rev-vdW-DF2 run on gallium(III) phosphide (space group P63/mmc) finished: theoretical electronic band gap = 0.49 eV [measured: GaP (phase not stated): band gap = 2.3 eV (rounded value)]
vdW-DF run on CMo2N3Nb2 (space group P3m1) finished: theoretical electronic band gap = 0.00 eV
HSE03 run on ordered Ge0.4Si0.6 (space group Imm2) finished: theoretical electronic band gap = 0.82 eV
HSE03 run on 1T-hafnium disulphide (space group P-3m1) finished: theoretical electronic band gap = 1.44 eV [measured: band gap = 1.9 eV]
HSE06 run on WMoSe4 (space group P-6m2), +3.6% biaxial strain in the (0001) plane, other dimensions held finished: theoretical electronic band gap = 0.93 eV [measured: Mo0.5W0.5Se2 (monolayer, P63/mmc): optical gap = 1.65 eV (monolayer, 12 K, photoluminescence)]
PBEsol run on BaSrTi2O6 (space group Fm-3m) finished: theoretical electronic band gap = 1.74 eV [measured: Ba0.5Sr0.5TiO3 (alloy, Pm-3m): optical gap = 3.2 eV (film, spin-coated at 8000 rpm on Si(100), annealed 850 C, reflectance Tauc plot)]
PBE0@PBE run on Rb4S4Sn (space group P-43m), with the lattice vectors of Cs4SnS4 finished: theoretical electronic band gap = 3.66 eV
HSE06@PBE run on aluminium tantalate (space group P2/c) finished: theoretical electronic band gap = 5.57 eV
HSE06 run on manganese metagermanate ilmenite finished: theoretical electronic band gap = 3.53 eV
WC run on Al2LaO6Y (space group P4/mmm), at a pressure of 20 GPa finished: theoretical electronic band gap = 3.20 eV
PBE+D4 run on 4H-zinc sulphide finished: theoretical electronic band gap = 2.27 eV [measured: band gap = 3.85 eV (4H)]
HSE06@PBE run on InMgBiH6 (space group P3m1) finished: theoretical electronic band gap = 1.00 eV
GW (G0W0 from PBE) run on CuAu-ordered GaP0.5As0.5, biaxial ε∥ = +0.5%, (001) plane finished: theoretical electronic band gap = 1.24 eV [measured: unstrained GaP0.5As0.5 (alloy, F-43m): band gap = 2.05 eV]
SCAN run on GeHf3O8 (space group P-4m2) finished: theoretical electronic band gap = 1.62 eV
HSE06 run on AuBiO8Te2 (space group P2) (remark: doubtful: the cell's symmetry or starting geometry may have kept it from a lower structure) finished: theoretical electronic band gap = 1.88 eV
HSE06@PBE run on Sr2InTaO6 (space group C2/m), +3% biaxial strain in the (100) plane finished: theoretical electronic band gap = 5.28 eV [measured: unstrained Sr2InTaO6 (P21/c): band gap = 3.84 eV (powder, diffuse reflectance)]